Ba2MgO3 (space group Immm) was studied in r²SCAN, where its heat of formation equals -2.65 eV per atom.
Cu2 S2 Sr1 (space group P-3m1, no. 164) was studied in HSE, where its heat of formation equals -1.10 eV per atom.
Within r²SCAN, B2 lithium auride is found to have a heat of formation of -0.53 eV per atom.
Er2 Fe1 Si2 (space group C2/m, no. 12) was studied in r²SCAN, where its heat of formation equals -0.72 eV per atom.
Al1 Ho1 Ni1 (space group P-62m, no. 189) was studied in r²SCAN, where its heat of formation equals -0.63 eV per atom.
Within r²SCAN, Al1 B53 Y27 (space group P-6m2, no. 187) (spin-unpolarized) is found to have a heat of formation of -0.61 eV per atom.
Within r²SCAN, As2 Mn1 Ru1 (space group Pmn21, no. 31) is found to have a heat of formation of -0.37 eV per atom.
C16 Nb8 Sb1 Ta7 (space group P-1, no. 2) (spin-unpolarized) was studied in r²SCAN, where its heat of formation equals -0.47 eV per atom.
BaLa2PdO5 (space group P4/mbm) was studied in r²SCAN, where its heat of formation equals -2.90 eV per atom.
Within r²SCAN, Zr32C31H (space group Pm-3m, no. 221) (spin-unpolarized) is found to have a heat of formation of -1.00 eV per atom.
Within r²SCAN, Cr1 Ge16 P32 Zn15 (space group I-4, no. 82) is found to have a heat of formation of -0.27 eV per atom.
Ni2 Pu1 Si2 (space group I4/mmm, no. 139) was studied in r²SCAN, where its heat of formation equals -0.74 eV per atom.
Hf3 Li1 Se6 (space group P-3m1, no. 164) was studied in rev-vdW-DF2, where its heat of formation equals -1.34 eV per atom.
Within r2SCAN+rVV10, Rb3Ta(O2)4 (rubidium tetraperoxotantalate) (space group I-42m, no. 121) is found to have a heat of formation of -1.61 eV per atom.
Within GGA-PBEsol, Mg1 N5 Zr4 (space group I4/m, no. 87) is found to have a heat of formation of -1.78 eV per atom.
Within PBE0, BaSr2O3 (space group P-3m1) is found to have a heat of formation of -2.71 eV per atom.
altaite (lead monotelluride) was studied in vdW-DF-cx, where its heat of formation equals -0.37 eV per atom. Experiment gives PbTe (Fm-3m) a formation enthalpy of -69.5 kJ/mol.
h-boron nitride was studied in r2SCAN+D4, where its heat of formation equals -1.40 eV per atom. In the lab, it shows a formation enthalpy of -250.7 kJ/mol (powder, 298.15 K, fluorine bomb calorimetry).
Hf8Sn7GeO32 (space group Fmmm) was studied in r2SCANh, where its heat of formation equals -2.81 eV per atom.
Within HSE, Cu2 Hg1 S4 Si1 (space group Pmn21, no. 31) is found to have a heat of formation of -0.53 eV per atom.
Within r²SCAN, Cu1 F4 Pd1 (space group P21/c, no. 14) is found to have a heat of formation of -1.57 eV per atom.
La5 Pd1 Se4 (space group I4/mmm, no. 139) was studied in r²SCAN, where its heat of formation equals -1.94 eV per atom.
Within r²SCAN, Ge2 H1 N3 (space group Cmc21, no. 36) is found to have a heat of formation of -0.21 eV per atom.
Within HSE, Al7 Ga1 La24 O48 (space group Cm, no. 8) is found to have a heat of formation of -3.44 eV per atom.